Calculated properties

According to r2SCAN+rVV10, CrTiO3 [R3c, no. 161] has a maximum local magnetic moment of 2.59 Bohr magnetons and a J_s of 0.92 T.
According to r2SCAN+U, Ga2Cr3O8 [C2/m, no. 12] (remark: the magnetic order is undecided) has a maximum local magnetic moment of 2.35 Bohr magnetons, a J_s of 0.66 T and an E(lowest non-FM order) − E(FM) of 0.0 meV per magnetic atom.
At the r²SCAN level, Ta3FeH8 [Pm-3m, no. 221] shows a maximum local magnetic moment of 2.13 Bohr magnetons, a J_s of 0.23 T, a magnitude of the spin polarisation P at the Fermi energy of 26 % and an E(lowest non-FM order) − E(FM) of 44 meV per magnetic atom.
At the r2SCAN+U level, Ag2FeO4 [Pnma, no. 62] (remark: the magnetic order is undecided) shows a maximum local magnetic moment of 3.51 Bohr magnetons, a J_s of 0.48 T, a magnitude of the spin polarisation P at the Fermi energy of 6 % and an E(lowest non-FM order) − E(FM) of 1 meV per magnetic atom.
According to r2SCAN+U, Sr3Fe3W2O12 [C2] has a maximum local magnetic moment of 3.45 Bohr magnetons, a J_s of 0.00 T and an E(lowest non-FM order) − E(FM) of -4 meV per magnetic atom.
According to r2SCAN+U, U2TiO6 [C2/c] has a maximum local magnetic moment of 1.68 Bohr magnetons, a J_s of 0.00 T and an E(lowest non-FM order) − E(FM) of -1 meV per magnetic atom.
At the r2SCAN+U level, Mn2O3 (manganic oxide) [Immm, no. 71] (remark: the magnetic order is undecided) shows a maximum local magnetic moment of 3.53 Bohr magnetons, a J_s of 0.00 T, a magnitude of the spin polarisation P at the Fermi energy of 0.0 % and an E(lowest non-FM order) − E(FM) of -1 meV per magnetic atom. As measured, Mn2O3 (Pbca) has an ordered moment of 3.3 μB (for Mn, 2 K, neutron powder diffraction).
According to r²SCAN, Cu2CoO4 [Fd-3m] has a maximum local magnetic moment of 2.06 Bohr magnetons, a J_s of 0.12 T and a magnitude of the spin polarisation P at the Fermi energy of 3 %.
According to r2SCAN+U, NaCoMoO4(OH) [Cc, no. 9] has a maximum local magnetic moment of 2.57 Bohr magnetons, a J_s of 0.00 T and an E(lowest non-FM order) − E(FM) of -27 meV per magnetic atom.
According to r²SCAN, NaFe2Pt3 [P6/mmm] has a maximum local magnetic moment of 3.36 Bohr magnetons, a J_s of 0.84 T, a magnitude of the spin polarisation P at the Fermi energy of 59 % and an E(lowest non-FM order) − E(FM) of 17 meV per magnetic atom.
At the r2SCAN+rVV10 level, Zn4MnN4F [I-4, no. 82] shows a maximum local magnetic moment of 1.64 Bohr magnetons, a J_s of 0.20 T and an E(lowest non-FM order) − E(FM) of 2 meV per magnetic atom.
At the r2SCAN+rVV10 level, TlReOCl5 [Cc, no. 9] shows a maximum local magnetic moment of 0.29 Bohr magnetons, a J_s of 0.00 T and an E(lowest non-FM order) − E(FM) of -6.1 meV per magnetic atom.
At the r²SCAN level, LiCr2F6 [P1, no. 1] shows a maximum local magnetic moment of 3.07 Bohr magnetons, a J_s of 0.78 T and an E(lowest non-FM order) − E(FM) of 3 meV per magnetic atom.
According to r²SCAN, ZnMnFe2S4 [I-42m] (remark: the magnetic order is undecided) has a maximum local magnetic moment of 4.04 Bohr magnetons and a J_s of 0.00 T.
According to r²SCAN, LaCrC2 [Amm2, no. 38] has a maximum local magnetic moment of 2.03 Bohr magnetons, a J_s of 0.00 T, a magnitude of the spin polarisation P at the Fermi energy of 0.0 % and an E(lowest non-FM order) − E(FM) of -30.6 meV per magnetic atom.
According to r²SCAN, Cs5Fe2P4 [C2] (remark: the magnetic order is undecided) has a maximum local magnetic moment of 2.94 Bohr magnetons, a J_s of 0.00 T, a magnitude of the spin polarisation P at the Fermi energy of 0.0 % and an E(lowest non-FM order) − E(FM) of -214 meV per magnetic atom.
According to r²SCAN, K2CrSe2 [Immm] has a maximum local magnetic moment of 3.50 Bohr magnetons, a J_s of 0.00 T and an E(lowest non-FM order) − E(FM) of -4 meV per magnetic atom.
At the r2SCAN+U level, BaPbLaFeO6 [Pc, no. 7] shows a maximum local magnetic moment of 3.95 Bohr magnetons, a J_s of 0.00 T and an E(lowest non-FM order) − E(FM) of -58 meV per magnetic atom.
At the r²SCAN level, ScFeC2 [P4/nmm] shows a maximum local magnetic moment of 2.14 Bohr magnetons, a J_s of 0.00 T, a magnitude of the spin polarisation P at the Fermi energy of 0.0 % and an E(lowest non-FM order) − E(FM) of -73 meV per magnetic atom.
At the r²SCAN level, Sc2FeAlSi [C2/m, no. 12] shows a maximum local magnetic moment of 2.33 Bohr magnetons, a J_s of 0.00 T, a magnitude of the spin polarisation P at the Fermi energy of 0.0 % and an E(lowest non-FM order) − E(FM) of -33 meV per magnetic atom.
According to r2SCAN+U, CoGaF7 [P-1, no. 2] has a maximum local magnetic moment of 3.26 Bohr magnetons, a J_s of 0.00 T and an E(lowest non-FM order) − E(FM) of -2.2 meV per magnetic atom.
According to GGA-PBE, TiMn4Co5 [P4/mmm] has a maximum local magnetic moment of 2.97 Bohr magnetons, a J_s of 1.67 T, a magnitude of the spin polarisation P at the Fermi energy of 79 % and an E(lowest non-FM order) − E(FM) of 31 meV per magnetic atom.
At the r2SCAN+rVV10 level, Hf2OsBr2 [I4/mmm] shows a maximum local magnetic moment of 0.07 Bohr magnetons, a J_s of 0.03 T and a magnitude of the spin polarisation P at the Fermi energy of 1 %.
At the r²SCAN level, EuAl2Sb2O7 [R32, no. 155] shows a maximum local magnetic moment of 6.74 Bohr magnetons, a J_s of 0.43 T and an E(lowest non-FM order) − E(FM) of 0.0 meV per magnetic atom.